Computed values

DFT (LDA) run on RuBN2 in P-6m2 (remark: doubtful: it relaxed to a cell whose proportions differ from the given one's by over 8%) finished: ΔH_f = 0.42 eV/atom
DFT-PBEsol run on WN in P63mc finished: atomic volume = 11.6 Å³/atom; vs observed: WN (P-6m2): volume 10.23 Å³/atom (diffraction)
PET-OMAD-S (machine-learned potential) run on Cs2CuScBr6 in P4/mmm finished: ΔH_f = -1.55 eV/atom
PBE+D3(BJ) run on WMoS4 in P-6m2, -1% biaxial strain in the (0001) plane (remark: without LO-TO splitting) finished: maximum zone-center phonon frequency (no LO-TO splitting) = 471 cm^-1
DFT-PBE run on LiAgCl2 in R-3m finished: computed VBM–CBM gap = 2.47 eV
DFT-PBE run on Sn3GeO8 in P2, +1% uniaxial strain along [010] finished: energy difference ΔE with respect to the unstrained lattice = 0.600 meV atom⁻¹, longitudinal stress in uniaxial tension (+) or compression (−) = 1.565 GPa
SevenNet-0 (machine-learned potential) run on alpha-PbO2-type TiO2, uniaxial [010] strain of -1% finished: atomic volume = 10.5 Å³/atom; vs observed: unstrained TiO2 (P42/mnm): volume 10.38 Å³/atom (diffraction)
MACE-MPA-0 (machine-learned potential) run on PtO in P42/mmc (remark: doubtful: it relaxed to a cell whose proportions differ from the given one's by over 8%; without LO-TO splitting) finished: maximum zone-center phonon frequency (no LO-TO splitting) = 504 cm^-1; vs observed: highest zone-centre phonon 657 cm⁻¹ (B1g, highest of Raman-active modes only, Raman scattering)